DFT results

BeTe (space group F-43m) by DFT-PBE (remark: without LO-TO splitting) => maximum zone-center phonon frequency (no LO-TO splitting) 457 cm-1; vs measured: BeTe (F-43m): highest zone-centre phonon 461 cm⁻¹ (film, Raman scattering)
cubic ReO<sub>3</sub>, +1% axial strain in the [001] direction by DFT-r2SCAN (remark: without LO-TO splitting) => maximum zone-center phonon frequency (no LO-TO splitting) 686 cm-1
ordered ZrVW<sub>0.5</sub>Mo<sub>0.5</sub> (space group C2/m) by DFT-PBE (remark: without LO-TO splitting) => maximum zone-center phonon frequency (no LO-TO splitting) 312 cm-1
LaIr<sub>3</sub>Ge<sub>2</sub> (space group P6/mmm) by MACE-MPA-0 (machine-learned potential) (remark: without LO-TO splitting) => maximum zone-center phonon frequency (no LO-TO splitting) 230 cm-1